DFT results

Q: What does r2SCAN give for SnGe$_2$SeTe$_2$ in P3m1?
A: The electron effective mass is 0.25 electron masses.

Task: estimate the r2SCAN+rVV10 result for PbHgO2 in Pmma (remark: doubtful: it includes the strain energy of another functional's geometry).
Answer: formation energy -0.76 eV per atom

Task: estimate the r2SCAN result for a freestanding sheet of WMoS$_3$Se (-1.6% in-plane uniaxial strain perpendicular to the shortest lattice vector).
Answer: transverse strain in the plane 0.399 %

Task: estimate the WC result for PtIr$_3$GeSi$_3$ in Pm.
Answer: density of states within about 0.2 eV of the Fermi level 0.250 states/eV per atom

Task: estimate the PBEsol result for Ta$_2$Nb$_2$Si$_3$Ge in Pm (biaxial ε$_∥$ = +0.75%, (001) plane).
Answer: density of states within about 0.2 eV of the Fermi level 0.419 states/eV per atom, energy relative to the unstrained cell 1.044 meV/atom and mean in-plane stress, positive in tension 1.315 GPa

Q: What does PBE give for SiNi3 in Pm-3m (remark: doubtful)?
A: The density of states within about 0.2 eV of the Fermi level is 0.458 states/eV per atom.

Q: What does r2SCAN give for SnSi$_5$ in P3m1?
A: The volume is 22.4 Å³ per atom.

Task: estimate the HSE06@PBE result for SnGeO$_4$ in Cmmm.
Answer: calculated band gap 2.76 eV

Task: estimate the PBEsol result for EuCdZnP$_2$ in P3m1 (biaxial ε$_∥$ = -1.5%, (11$\bar{2}$0) plane).
Answer: strain normal to the (11-20) plane 1.078 %

Task: estimate the PBE result for colquiriite lithium calcium hexafluoroaluminate (biaxial ε$_∥$ = +2%, (0001) plane).
Answer: electron effective mass 0.59 electron masses

Task: estimate the PBE+D3(BJ) result for SiC$_3$ in Pmm2 (pressure: 2 GPa).
Answer: volume 11.1 Å³ per atom

In experiments on LaKO2 (R-3m) at ambient pressure, the volume is 18.49 Å³/atom (diffraction).
Task: estimate the PBEsol result for LaKO$_2$ in P6$_3$/mmc (pressure: 0.5 GPa).
Answer: volume 21.6 Å³ per atom